How well do first-principles methods describe CsCl-type TmTl?

Volume: calculated: PBE 26.61 Å³/atom; r2SCAN 25.85 Å³/atom | measured: 28.05 Å³/atom (diffraction); 25.55 Å³/atom (diffraction); 24.72 Å³/atom (diffraction)